Simulation summary

crystal, symmetry, case, method, remark, result, experiment
Cs2PbCdBr6, "Pmm2, orthorhombic", with the lattice vectors of Cs2PbZnBr6, DFT (LDA), -, average distance from each atom to its closest neighbor 2.865 Å; mean Cd-site bond distance (CN = 3) 2.528 Å, -
GaB4N5, "R3m, rhombohedral", -, GFN1-xTB (tight binding), -, harmonic mean of the directional hole effective masses 2.777 m_e, -
NbMoAl4, "F222, orthorhombic", under an applied pressure of 10 GPa, DFT (PBE), -, volume per atom 15 Å³/atom, -
Mg5In3, P3m1, -, DFT (PBEsol), -, volume per atom 23 Å³/atom, -
SrCa2F6, "I4/mmm, tetragonal", uniaxial [100] strain of +1.5%, DFT (PBEsol), -, c 16.65 Å; mass per unit volume 3.645 g/cm3; average distance from each atom to its closest neighbor 2.378 Å; shortest Ca–neighbor distance in the first coordination shell 2.358 Å; maximum distance from Ca to its first-shell neighbors 2.393 Å; average transverse strain -0.452 %, -
InAlPAs, "Pmm2, orthorhombic", "-4.5% biaxial strain in (001), no Poisson relaxation", HSE06@PBE, -, computed band gap E_g 1.4 eV, -
ScMn6Sn3Si3, P-6m2, -, DFT (PBEsol), -, a 5.092 Å; c 8.535 Å; mass per unit volume 7.061 g/cm3; average distance from each atom to its closest neighbor 2.556 Å; shortest Mn–neighbor distance in the first coordination shell 2.483 Å; maximum distance from Mn to its first-shell neighbors 2.672 Å, -
InGa2Al2Sb5, "Imm2, orthorhombic", under an applied pressure of 2 GPa, DFT (PBEsol), -, maximum distance from Al to its first-shell neighbors 2.644 Å; change in cell volume -3.569 %, -
AlB3N2As2, "Pmm2, orthorhombic", under an applied pressure of 4 GPa, rev-vdW-DF2, -, volume per atom 13 Å³/atom, -
Rb2As3, Fmmm, -, PET-OMat-S (machine-learned potential), -, volume per atom 37 Å³/atom, -
WCo3PtFe3, "P-4m2, tetragonal", -, DFT (r2SCAN), -, net magnetization 1.3 μB/atom, -
Ba2TiSnO6, P4/mmm, +3% biaxial strain in the (110) plane, DFT (LDA), -, computed band gap E_g 2.0 eV, -
La3Rh6Co2B6, "Fmmm, orthorhombic", -, DFT (PBE), -, volume per atom 14 Å³/atom, -
Cd4Mg2S3Se3, "P-3m1, trigonal", -, DFT (PBE), -, E_f -0.8 eV/atom, -
Mg2Cd2Zn3O7, R3m, -, SevenNet-0 (machine-learned potential), -, volume per atom 14 Å³/atom, -
Cs2NaAuCl6, "I4/mmm, tetragonal", -, PBE+D3, -, CBM effective mass 1.80 m_e, -
Li4TiO4, "Cmcm, orthorhombic", shear strain of +2.25% between the [001] and [010] directions, DFT (LDA), doubtful, CBM effective mass 3.81 m_e, -
BaPbTi2O6, "Pmm2, orthorhombic", -, RPBE, -, computed E_g^dir 2.247 eV, -
VMoSi4, F222, -, MACE-MPA-0 (machine-learned potential), -, frequency of the lowest Γ-point optical mode (negative values denote imaginary frequencies) 174.3 1/cm, -
Hf2TaC3, "C2/m, monoclinic", "C2/m chemical order, 44% hetero-pairs", optB88-vdW, doubtful: it includes the strain energy of another functional's geometry, total energy with respect to the C2/m configuration with 50% unlike-atom pairs -6.736 meV per atom, -
Ba2ZrTiO6, P4/mmm, -, DFT (PBEsol), -, a 4.100 Å; c 8.130 Å; mass per unit volume 6.195 g/cm3; average distance from each atom to its closest neighbor 2.172 Å; shortest Zr–neighbor distance in the first coordination shell 2.050 Å; maximum distance from Zr to its first-shell neighbors 2.128 Å, -
Ti2Ni, "Fd-3m, cubic", under an applied pressure of 1.5 GPa, MEAM (force field), -, volume per atom 14 Å³/atom, Ti2Ni (Fd-3m) at ambient pressure: volume 14.94 Å³/atom (diffraction)
AuCu3-type YSn3, Pm-3m, -3.6% uniaxial strain along [111], DFT (r2SCAN), -, volume per atom 26 Å³/atom, -
HfZrSnO6, "P3m1, trigonal", -, MACE-MPA-0 (machine-learned potential), without LO-TO splitting, maximum zone-center phonon frequency (no LO-TO splitting) 600 1/cm, -